Simulation summary

Q: What does HSE06@PBE give for α-Al2S3 (P61) (+1% biaxial strain in the (0001) plane)?
A: The calculated minimum direct band gap is 4.295 eV.
Experimentally, unstrained Al2S3 (α, P61) has a band gap of 4.1 eV (300 K).

Q: What does DFT-LDA give for CN2Zr3 (Immm, #71) (uniaxial strain ∥ [001]: -2%)?
A: The near-Fermi-level density of states (DOS, window half-width ≈ 0.2 eV) is 0.280 states/eV per atom.

Q: What does PET-OMat-S (machine-learned potential) give for L12 scandium trialuminide (Pm-3m, #221)?
A: The Voigt–Reuss–Hill shear modulus is 60.45 GPa, the Young's modulus E in the Hill approximation is 146.1 GPa, the C11 is 167.6 GPa, the C12 is 41.39 GPa, the C44 is 58.75 GPa and the polycrystalline Poisson's ratio ν (Hill average) is 0.208.
Experimentally, ScAl3 (Pm-3m) has a shear modulus of 68 GPa, a Young's modulus of 164.2 GPa (polycrystal, ultrasonic pulse echo) and a Poisson's ratio of 0.201.

Task: estimate the GGA-PBEsol result for a freestanding sheet of CdMg3O4 (remark: doubtful).
Answer: ionization potential 4.9 eV

Task: estimate the r²SCAN result for AlO6ScY2 (R3, #146) (remark: doubtful).
Answer: average electron effective mass 1.75 m_0

Task: estimate the GGA-PBEsol result for Al4AsP3 (R-3m, #166).
Answer: near-Fermi-level density of states (DOS, window half-width ≈ 0.2 eV) 0.293 states/eV per atom

Q: What does GGA-PBE give for GaIn2N5Sc2 (R3m, #160)?
A: The calculated minimum direct band gap is 1.584 eV.

Task: estimate the LAK result for nickel disilicide (Fm-3m, #225) (uniaxial strain ∥ [001]: -1.2%).
Answer: atomic volume 13 Å³/atom
When unstrained NiSi2 (Fm-3m) is measured, the volume is 13.17 Å³/atom (diffraction).

Task: estimate the vdW-DF-cx result for CrCu2O4 (C2/c, #15) (remark: doubtful).
Answer: atomic volume 10 Å³/atom

Q: What does GGA-PBEsol give for Al6NbTa (P-6m2, #187)?
A: The ρ is 5.729 g cm⁻³, the mean distance to the closest neighbouring atom is 2.776 Å, the a-axis lattice constant is 5.576 Å, the unit-cell parameter c is 4.691 Å and the mean Nb-site bond distance (CN = 12) is 2.820 Å.

Q: What does HSE06@PBE give for BaO12Sb4Sr (P2/m, #10)?
A: The calculated minimum direct band gap is 4.701 eV.

Task: estimate the r²SCAN result for GeSiTa (P3212, #153).
Answer: atomic volume 15 Å³/atom

Q: What does GGA-PBE give for MoTa (Cmmm, #65) (+0.75% biaxial strain parallel to (100))?
A: The maximum distance from Mo to its first-shell neighbors is 2.846 Å and the (100) out-of-plane strain is -0.635 %.

Task: estimate the DFT-LDA result for CoMn2Pd (P4/mmm, #123).
Answer: net magnetic moment μ 2.2 μ_B/atom

Task: estimate the GGA-PBE result for MgO3Zn2 (P3m1, #156) (+1.5% biaxial strain parallel to (0001)).
Answer: (0001) out-of-plane strain -1.535 %

Task: estimate the r²SCAN result for Al6Cu2Ir (P2/m, #10) (under 12 GPa pressure).
Answer: a-axis lattice constant 4.930 Å, unit-cell parameter b 4.080 Å, unit-cell parameter c 6.730 Å, ρ 5.919 g cm⁻³, mean distance to the closest neighbouring atom 2.429 Å and d_min(Al–first shell) 2.395 Å

Task: estimate the GGA-PBEsol result for MgO2Zn (Pmn21, #31) (+0.5% biaxial strain parallel to (001)).
Answer: lowest zone-center optical phonon frequency (negative if imaginary) 73.66 cm-1, average ε∞ 3.691 and directionally averaged long-wavelength refractive index 1.921

Task: estimate the DFT-LDA result for PrOCl (P4/nmm) (+3% biaxial strain in the (001) plane).
Answer: near-Fermi-level density of states (DOS, window half-width ≈ 0.2 eV) 3.519 states/eV per atom, DOS spin polarization near EF 100 %, largest on-site spin moment 1.907 Bohr magnetons, elastic strain energy 13.16 meV/atom and ⟨σ∥⟩ (tension positive) 3.634 GPa

Task: estimate the SevenNet-0+D3(BJ) (machine-learned potential) result for Sc2InGaO6 (Cm) (-1.2% biaxial strain in the (001) plane).
Answer: atomic volume 12 Å³/atom

Q: What does TASK give for CsMgF3 (Pm-3m) (+1.6% biaxial strain in the (001) plane)?
A: The calculated minimum direct band gap is 10.64 eV.

Q: What does GGA-PBE give for FeMn2Pt3 (Cmmm, #65) (constrained to the Mn2FeNi3 lattice)?
A: The calculated energy gap is 0.0 eV.

Q: What does GGA-PBEsol give for a freestanding sheet of S3SeSn2?
A: The calculated minimum direct band gap is 1.193 eV.

Q: What does PET-OMat-S (machine-learned potential) give for MgTe2Zn (Cm, #8) (Cm ordering, 54% unlike pairs)?
A: The energy relative to the Cm ordering with 58% unlike pairs is 2.922 meV/atom.

Q: What does DFT-LDA give for CuIr (Cmmm, #65) (remark: doubtful: it includes the strain energy of another functional's geometry)?
A: The formation enthalpy is 0.3 eV/atom.

Task: estimate the GW (G₀W₀@LDA) result for As2MgNa2Zn (P-4m2, #115).
Answer: calculated minimum direct band gap 1.026 eV

Task: estimate the GGA-PBE result for lutetium scandate (I4/mcm, #140).
Answer: ρ 7.190 g cm⁻³, mean distance to the closest neighbouring atom 2.099 Å, a-axis lattice constant 5.605 Å, unit-cell parameter c 7.879 Å and mean Lu-site bond distance (CN = 4) 2.348 Å

Q: What does GGA-PBE give for AlB2Fe2 MAB phase (+1.6% biaxial strain parallel to (001))?
A: The a-axis lattice constant is 2.961 Å, the unit-cell parameter b is 11.20 Å, the unit-cell parameter c is 2.817 Å, the ρ is 5.699 g cm⁻³, the mean distance to the closest neighbouring atom is 2.031 Å and the d_min(Al–first shell) is 2.317 Å.
When AlB2Fe2 (Cmmm) is measured, a = 2.923, b = 11.046, c = 2.875 Å (diffraction, on the paper's own axes).

Task: estimate the GGA-PBEsol result for BaGe2Rh2 (I4/mmm, #139).
Answer: near-Fermi-level density of states (DOS, window half-width ≈ 0.2 eV) 0.288 states/eV per atom, Drude ħω_p (rms average over x, y and z) 3.334 eV, ab-plane unscreened plasma frequency 2.833 eV, Drude plasma energy ħω_p along the c axis 4.159 eV, orientationally averaged ρλ figure of merit 27.26 10⁻¹⁶ Ω m² and ρλ figure of merit for basal-plane transport 32.16 10⁻¹⁶ Ω m²

Task: estimate the GGA-PBEsol result for O6Si2Ti (C222, #21) (under 4 GPa pressure).
Answer: maximum distance from Si to its first-shell neighbors 1.617 Å and volumetric strain -3.500 %

Q: What does TASK give for MgSe3Zn2 (P3m1, #156)?
A: The average electron effective mass is 0.19 m_0.

Task: estimate the GGA-PBEsol result for HgNa4P2 (R-3m, #166).
Answer: atomic volume 26 Å³/atom
In the lab, HgNa4P2 (R-3m) shows a volume of 26.32 Å³/atom (diffraction).

Q: What does GGA-PBEsol give for MnVP2Br2 (Pm)?
A: The ρ is 5.141 g cm⁻³, the mean distance to the closest neighbouring atom is 2.321 Å, the a-axis lattice constant is 5.538 Å, the unit-cell parameter b is 3.229 Å, the unit-cell parameter c is 5.918 Å and the lattice parameter β (conventional cell) is 90.12 °.